Computed values

PBEsol+D3(BJ) predicts that InS (space group Fmm2) has a volume of 24.9 Å³ per atom. Experiment gives InS (Pnnm) a volume of 23.29 Å³/atom (diffraction).
SCAN+rVV10 gives ordered Sr0.5Ca0.5S (space group R-3m, No. 166) (+2% isotropic strain within the (10-10) plane) a volume of 25.8 Å³ per atom.
HSE gives BaSrCuZn (space group R3m, No. 160) a volume of 36.5 Å³ per atom.
r²SCAN predicts that ZrRhNiGa (space group F-43m, No. 216) has a volume of 14.9 Å³ per atom.
HSE03 predicts that MgTiGa2 (space group P4/mmm, No. 123) has a volume of 16.3 Å³ per atom.
HISS predicts that ordered In0.8Ga0.2P0.2As0.8 (space group R3m, No. 160) has a volume of 26.2 Å³ per atom.
GGA-PBEsol gives ordered SrMgSi0.25Ge0.75 (space group Pm, No. 6) a volume of 25.0 Å³ per atom.
HSE gives ZrIn2Ga (space group I4/mmm, No. 139) (at p = 1.5 GPa) a volume of 20.3 Å³ per atom.
SevenNet-0 (machine-learned potential) predicts that CdSnPAs (space group Cc) has a volume of 27.6 Å³ per atom.
PET-MAD-S 1.6 (machine-learned potential) predicts that ordered Hg0.5Mg0.5S0.75Se0.25 (space group Pmm2, No. 25) has a volume of 25.2 Å³ per atom.
r2SCAN+D4 predicts that K2MgBrClI2 (space group Immm) has a volume of 33.2 Å³ per atom.
GGA-PBEsol predicts that SrAu2Si2 (space group I4/mmm, No. 139) has a volume of 19.4 Å³ per atom. Experimentally, it has a volume of 19.36 Å³/atom (diffraction).
GGA-PBEsol gives Y6P3TeSe2 (space group C2/m, No. 12) a volume of 23.4 Å³ per atom.
GGA-PBEsol gives WIr3 (space group Pm-3m, No. 221) a volume of 14.3 Å³ per atom. Experimentally, WIr3 (P63/mmc) has a volume of 14.35 Å³/atom (diffraction).
r2SCAN+SOC gives ordered Cs3TeSe0.5S0.5 (space group P3, No. 143) a volume of 47.8 Å³ per atom.
r2SCAN+D3(BJ) gives TePI (space group P3m1, No. 156) a volume of 29.7 Å³ per atom.